Task: estimate the PET-OMat-S (machine-learned potential) result for Ta5Cu (space group Cmmm).
Answer: volume 17.3 Å³/atom

Q: What does r2SCAN+rVV10 give for MgThI4Br2 (space group C2/m) (remark: doubtful: it includes the strain energy of another functional's geometry)?
A: The ΔE_mix vs. P-31m MgThI6 and P-31m MgThBr6 is 2.091 meV/atom.

Q: What does HSE06 give for CdTlAs3O6 (space group R3)?
A: The unit-cell edge length a is 9.945 Å, the lattice parameter c is 7.781 Å, the theoretical density is 4.766 g/cm³ and the mean nearest-neighbour distance is 1.854 Å.

Task: estimate the PBEsol result for BaInAlTe4 (space group P4/nbm).
Answer: stiffness matrix element C33 52.97 GPa, stiffness matrix element C44 11.39 GPa, isotropic Poisson ratio (VRH) 0.269, speed of sound (longitudinal, polycrystalline) 2.753 km/s, polycrystalline shear wave velocity 1.548 km/s and Debye temperature (elastic) 155.3 K

Task: estimate the GW (G0W0@r2SCAN) result for ZrS2 (space group C2/m).
Answer: calculated minimum direct band gap 2.000 eV

Q: What does PBEsol give for SrAl2B2O7 (space group R32)?
A: The ε_s is 5.5.

Task: estimate the LDA result for C2H3CuClN (space group P21/m).
Answer: formation energy per atom -0.14 eV/atom

Task: estimate the PBEsol result for SrAuZn2Ge (space group I4mm).
Answer: softest optical mode frequency at q = 0 (negative if unstable) 65.80 1/cm, ab-plane electron-phonon resistivity at 300 K 16.38 μΩ·cm, c-axis electron-phonon resistivity at 300 K 9.325 μΩ·cm, electron-phonon coupling constant λ 0.336 and 300 K electron mean free path 11.93 nm

Task: estimate the r2SCAN+SOC result for La3AuS6 (space group P-1).
Answer: calculated bandgap 1.18 eV

Task: estimate the WC result for CoPdNi2N (space group P4/mmm).
Answer: DOS near E_F (about ±0.2 eV) 1.183 states/eV per atom, spin polarization near the Fermi level -65.84 % and maximum local spin moment 1.647 μB

Task: estimate the r2SCANh+SOC result for Ag2HgSiTe2Se2 (space group Pc).
Answer: calculated bandgap 0.92 eV

Task: estimate the r2SCAN result for HfMn3CuZn (space group R3m).
Answer: theoretical density 10.10 g/cm³, mean nearest-neighbour distance 2.470 Å, unit-cell edge length a 4.649 Å, lattice parameter c 12.44 Å, average distance d_avg from Cu to the 6 nearest atoms 2.470 Å and average distance d_avg from Mn to the 6 nearest atoms 2.373 Å

Task: estimate the LDA result for AlB2-type yttrium diboride.
Answer: volume 11.5 Å³/atom
In the lab, YB2 (P6/mmm) shows a volume of 12.12 Å³/atom (diffraction).

Q: What does HSE06 give for Ta2V (space group P4/nmm) (on the lattice of Ta2Mo)?
A: The softest optical mode frequency at q = 0 (negative if unstable) is 45.63 1/cm.

Q: What does r2SCAN give for Ag2CdZn3AlGaS8 (space group P1)?
A: The ε_s is 8.5.

Q: What does PBEsol give for MgCdZnO3 (space group R3m) (remark: doubtful)?
A: The ε_s is 9.8.